First-principles data

## Cu2ZnSnS4 (I-4), -2.4% (001) biaxial strain
revPBE0 results
calculated band gap: 2.0 eV

## Mg4La5Y3 (I4/mmm)
DFT (LDA) results
calculated band gap: 0.0 eV

## elpasolite Rb2KGaF6 (Fm-3m)
DFT-r2SCAN results
calculated band gap: 7.1 eV

## SiB (R3m)
DFT-HSE06 results
calculated band gap: 0.0 eV

## Li2LaS3 (P-3m1)
DFT-HSE06 results
calculated band gap: 0.0 eV

## AuSbO4 (I-4)
HSEsol results
calculated band gap: 3.3 eV

## Al3N2P (Imm2)
revM06 results
calculated band gap: 2.0 eV

## BaPdZn2In (Imm2), under an applied pressure of 2 GPa
HSE12s results
calculated band gap: 0.0 eV

## CsRbHgGeSe4 (I-4)
B3LYP results
calculated band gap: 2.2 eV

## RuPt3 (I4/mmm), same cell size and shape as RuIr3
DFT-HSE06 results
calculated band gap: 0.0 eV

## ordered Ge0.3Si0.7 (Imm2), +1% uniaxial deformation along [010]
DFT-PBEsol results
calculated band gap: 0.3 eV
experimental value: Ge0.3Si0.7 (alloy, amorphous): optical gap 1.5 eV (film, hydrogenated (a-Si1-xGex:H))

## Nb2Pd2LiAg (Amm2)
DFT (LDA) results
calculated band gap: 0.0 eV

## RbScIn2I6 (R3)
DFT-HSE06 results
calculated band gap: 2.6 eV

## LiN3 (R-3m)
HSEsol results
calculated band gap: 5.0 eV

## Mo2Ru2CN (Pm)
DFT (LDA) results
calculated band gap: 0.0 eV

## pseudocubic Si3P4 (P-43m), -1.5% biaxial strain in the (110) plane
DFT-r2SCAN results
calculated band gap: 0.5 eV

## CuPt-ordered InAs0.5Sb0.5
r²SCAN+D4 results
calculated band gap: 0.0 eV
experimental value: InAs0.5Sb0.5 (alloy, zinc blende, F-43m): band gap 0.11 eV (film, 5 K, magneto-infrared transmission)

## Pt3Ag2Cu (P-3m1), +1% uniaxial deformation along [11-20]
DFT-HSE06 results
calculated band gap: 0.0 eV

## KBaTi2O6 (Fm-3m)
DFT (LDA) results
calculated band gap: 0.0 eV

## CuGa3As2Te2 (P-4m2)
DFT-HSE06 results
calculated band gap: 0.8 eV

## Hf2TiS5Se (Cm)
RS-DDH results
calculated band gap: 1.0 eV

## Ra2ZrSnO6 (Fm-3m), -1% (001) biaxial strain
MN15-L results
calculated band gap: 5.2 eV

## wurtzite AlAs, -1.2% uniaxial deformation along [0001]
DD-PBE0 results
calculated band gap: 2.3 eV
experimental value: unstrained AlAs (F-43m): band gap 2.16 eV (298 K)

## Co2NiSi3P6 (C2)
HISS results
remark: doubtful
calculated band gap: 0.5 eV

## CsInS2 (C2/c), same cell size and shape as CsGaS2
evGW@r²SCAN results
calculated band gap: 4.8 eV

## Ta2O5 (Pmmn), -1.5% uniaxial strain along [010]
DFT-HSE06 results
calculated band gap: 3.9 eV
experimental value: unstrained Ta2O5 (Amm2): band gap 4.0 eV (powder, diffuse reflectance)

## NaTe (R3m)
GW (G0W0 from HSE06) results
calculated band gap: 1.8 eV

## HfOsP (P-62m), same cell size and shape as TiOsP
DFT-HSE06 results
calculated band gap: 0.0 eV
experimental value: unstrained HfOsP (P-62m): band gap 0 eV (a metal, no gap)

## LiFeSn2O6 (R3)
GW (G0W0 from r²SCAN) results
remark: not the ground state
calculated band gap: 3.6 eV

## Ga3GeCN3 (Pm), under an applied pressure of 3 GPa
r²SCAN+D3(BJ)-ATM results
calculated band gap: 2.6 eV

## Sr4Ta2O9 (P6_3/m)
r²SCANh+SOC results
calculated band gap: 5.7 eV
experimental value: Sr4Ta2O9 (cubic): band gap 4.81 eV (powder)

## WMoGa (I4mm), same cell size and shape as TaMoGa
DFT-HSE06 results
calculated band gap: 0.0 eV